copper oxide (CuO) (Cccm); r2SCAN; cell volume per atom 9.8 Å³/atom; vs observed: CuO (C2/c): volume 10.11 Å³/atom (diffraction)
BSe (R-3m); r2SCAN+rVV10; theoretical density 4.59 g/cm3; energy above the convex hull of competing phases 12 meV atom⁻¹; E<sub>coh</sub> 4.73 eV/atom